Simulation summary

Formula & Symmetry & Case & Theory & Result & measured \\
\hline
Sn$_{4}$Si$_{4}$CGe$_{7}$ & P1 & gallium substitutional on silicon (site 4 of 4), 1 in 8 & r²SCAN & cell parameter a 3.965 angstrom; b lattice parameter 7.022 angstrom; c lattice constant 13.90 angstrom; average distance from the impurity site to its closest neighbour 2.060 angstrom; lattice volume change on a per-atom basis 0.354 % & - \\
Sn$_{3}$Ge$_{2}$Si & I-4m2 & - & r²SCAN & cell parameter a 4.313 angstrom; c lattice constant 18.21 angstrom; crystallographic density D$_{x}$ 5.191 g cm⁻³; mean nearest-neighbor separation 2.632 angstrom; smallest separation between two non-hydrogen atoms 2.618 angstrom & - \\
Ga$_{3}$Al$_{3}$P$_{4}$As$_{2}$ & Pm & - & r²SCAN & cell parameter a 6.775 angstrom; b lattice parameter 3.916 angstrom; c lattice constant 9.581 angstrom & - \\
HfZrO & P2$_{1}$/c & - & r²SCAN & cell parameter a 5.557 angstrom; b lattice parameter 5.156 angstrom; c lattice constant 6.520 angstrom & - \\
TaPdCu$_{4}$ & F-43m & hafnium substitutional on tantalum, 1 in 4 & r²SCAN & cell parameter a 6.768 angstrom; average nearest-neighbor distance at the 16-coordinate dopant site 2.858 angstrom; lattice volume change on a per-atom basis 0.973 % & - \\
B$_{7}$N$_{4}$P$_{3}$ & Imm2 & carbon substitutional on nitrogen (site 3 of 4), 25% C & r²SCAN & cell parameter a 2.806 angstrom; b lattice parameter 2.858 angstrom; c lattice constant 28.91 angstrom; average nearest-neighbor distance at the 4-coordinate dopant site 1.644 angstrom; lattice volume change on a per-atom basis 0.948 % & - \\
HfSe3 & P21/m & Ru substituting for Se (site 3 of 3), 1 in 24 & r2SCAN+rVV10 & cell parameter a 5.243 angstrom; b lattice parameter 3.721 angstrom; c lattice constant 9.513 angstrom; average nearest-neighbor distance at the 4-coordinate dopant site 2.480 angstrom; lattice volume change on a per-atom basis -2.588 % & - \\
ScBr$_{2}$I & C2/m & - & r2SCAN+D3(BJ) & cell parameter a 6.708 angstrom; b lattice parameter 12.20 angstrom; c lattice constant 6.763 angstrom & - \\
TiPdSi & Pnma & - & r²SCAN & cell parameter a 6.336 angstrom; b lattice parameter 3.767 angstrom; c lattice constant 7.388 angstrom & a = 6.324, b = 3.779, c = 7.394 Å (quoted from experiment, on the paper's own axes) \\
Ta$_{4}$AuC$_{2}$As & P-6m2 & silicon substitutional on arsenic, 1 in 4 & r²SCAN & cell parameter a 3.245 angstrom; c lattice constant 12.66 angstrom; average nearest-neighbor distance at the 6-coordinate dopant site 2.627 angstrom; lattice volume change on a per-atom basis -0.364 % & - \\
YAl3C3 & P63/mmc & - & r²SCAN & cell parameter a 3.419 angstrom; c lattice constant 17.26 angstrom & - \\
Ti$_{3}$Nb$_{3}$Si$_{4}$ & Amm2 & - & r²SCAN & cell parameter a 3.473 angstrom; b lattice parameter 9.447 angstrom; c lattice constant 9.405 angstrom & - \\
Pb$_{4}$CdTe$_{5}$ & C2/m & aluminum substitutional on lead (site 2 of 2), 1 in 12 & GGA-PBEsol & cell parameter a 7.727 angstrom; b lattice parameter 4.479 angstrom; c lattice constant 18.34 angstrom; average nearest-neighbor distance at the 6-coordinate dopant site 2.911 angstrom; lattice volume change on a per-atom basis -2.013 % & - \\
Ni$_{5}$B$_{3}$ & Fmmm & - & GGA-PBEsol & cell parameter a 7.266 angstrom; b lattice parameter 7.267 angstrom; c lattice constant 10.16 angstrom & - \\
LaRh$_{2}$PtB & P2/m & hafnium substitutional on lanthanum, 1 in 6 & r²SCAN & cell parameter a 4.250 angstrom; b lattice parameter 4.290 angstrom; c lattice constant 4.289 angstrom; average nearest-neighbor distance at the 12-coordinate dopant site 2.889 angstrom; lattice volume change on a per-atom basis -1.486 % & - \\
TiVN & P3m1 & - & r²SCAN & cell parameter a 2.911 angstrom; c lattice constant 4.608 angstrom & - \\
Tl$_{3}$TaS$_{3}$Se & R3m & cadmium substitutional on thallium, 1 in 12 & HSE & cell parameter a 10.97 angstrom; c lattice constant 6.987 angstrom; lattice volume change on a per-atom basis -1.397 % & - \\
Mo$_{5}$B$_{2}$P & I4/mcm & - & r²SCAN & cell parameter a 5.969 angstrom; c lattice constant 11.10 angstrom & a = 5.971, c = 11.07 Å (tetragonal Cr5B3-type (T2 phase), 300 K, powder XRD) \\
ScHfMo$_{4}$ & F-43m & - & r²SCAN & cell parameter a 7.554 angstrom & - \\
D019 MoCo3 & P63/mmc & W substituting for Mo, 16.7% W & GGA-PBEsol & cell parameter a 5.040 angstrom; c lattice constant 4.033 angstrom; average nearest-neighbor distance at the 12-coordinate dopant site 2.518 angstrom; lattice volume change on a per-atom basis 0.115 % & - \\
Mo3Rh & Pm-3n & - & r²SCAN & cell parameter a 4.961 angstrom; crystallographic density D$_{x}$ 10.63 g cm⁻³; mean nearest-neighbor separation 2.554 angstrom; average distance between Rh and its 12 nearest neighbours 2.773 angstrom & - \\
Sc$_{2}$Ga$_{8}$Al & P4/mmm & - & r²SCAN & cell parameter a 4.003 angstrom; c lattice constant 12.08 angstrom & - \\
CsZnI$_{3}$ & C2/m & - & HSE & cell parameter a 13.51 angstrom; b lattice parameter 10.96 angstrom; c lattice constant 6.411 angstrom; crystallographic density D$_{x}$ 4.060 g cm⁻³; mean nearest-neighbor separation 2.882 angstrom; β angle of the conventional unit cell 93.47 deg & - \\
UOS & P4/nmm & Br substituting for S, 1 in 8 & GGA-PBEsol & cell parameter a 3.762 angstrom; c lattice constant 6.694 angstrom; average nearest-neighbor distance at the 13-coordinate dopant site 3.072 angstrom; lattice volume change on a per-atom basis 2.264 % & - \\